First-principles data

compound & symmetry & system & lab value & method & remark & result \\
\hline
Li3LaCSe(11-20) surface & P3m1 & 4.0 Å film & - & PBEsol & - & electron affinity 2.45 eV \\
Al3InN4 & P-43m & - & - & PBE & - & shear modulus (Hill average) 96.61 GPa; Young's modulus (Hill average) 244.4 GPa; highest zone-centre vibration of the computed cell 663.8 cm⁻¹; energy of mixing from InN and AlN in the F-43m structure 58.38 meV/atom; Poisson's ratio (Hill average) 0.265; Vickers hardness (empirical estimate) 14.59 GPa \\
PbSe & Cmcm & atomically thin sheet, 3 layers & PbSe (Fm-3m): electron affinity 4.2 eV & HSE06@PBE & - & electron affinity 3.34 eV \\
In2Ga2SeS3 & - & sheet & - & PET-OMAD-S (machine-learned potential) & - & energy of mixing from InGaS2 and InGaSe2 as such sheets 9.560 meV/atom \\
MgZn4Se5 & Cm & - & - & PBEsol+D3(BJ) & - & mean electron effective mass 0.11 electron masses \\
Cr2O5 & Pmmn & sheet, 1 layer & - & rev-vdW-DF2 & doubtful & electron affinity 6.28 eV \\
Mg2TiSiO6 & R3 & neutral titanium vacancy (V_Ti), 40-atom cell, from the pure elements & - & PBEsol & - & formation energy 14.59 eV \\
SiC & P6_3/mmc & - & SiC (51-layer polytype, R3m): volume 10.34 Å³/atom (diffraction) & PBEsol & - & volume 8.4 Å³ per atom \\
Cu4BiSb3S8 & Pm & - & - & PBEsol & - & density 5.553 g/cm³; mean distance to the nearest neighbour 2.326 Å; lattice constant a 6.046 Å; lattice constant b 3.791 Å; lattice constant c 14.15 Å; β of the conventional cell 90.01 ° \\
Bi2Sb2Se3Te3 & - & neutral Te vacancy (next to 3 Bi) in a sheet, 20-atom cell & - & PBE & - & height between the outermost atoms 7.607 Å; mean outward shift of the defect site's first shell of neighbours -0.059 Å; largest shift of a host atom 0.161 Å \\
GaAlPAs & P3m1 & neutral phosphorus on the arsenic site (P_As), 36-atom cell & - & r2SCAN & - & mean outward shift of the defect site's first shell of neighbours -0.059 Å; largest shift of a host atom 0.066 Å \\
WVS4 & - & atomically thin sheet & - & r2SCAN & - & work function 6.00 eV \\
KTlCl2(10-10) surface & P-3m1 & 7.5 Å film & - & HSE06@PBE & - & ionization potential 6.79 eV \\
Sr2TiNbO6 & P4/mmm & arsenic atom occupying an oxygen lattice site (As_O) (next to 2 Ti), 8.33% As & - & PBEsol & - & density of states within about 0.4 eV of the Fermi level 0.172 states/eV per atom \\
SnGeSeTe & R3m & (11-20) surface, 4.2 Å film & - & PBE & - & surface energy 0.16 J/m² \\
Hf2S2SeTe & Pm & atomically thin sheet, 1 layer & - & r²SCAN+D3(BJ) & - & electron affinity 4.80 eV \\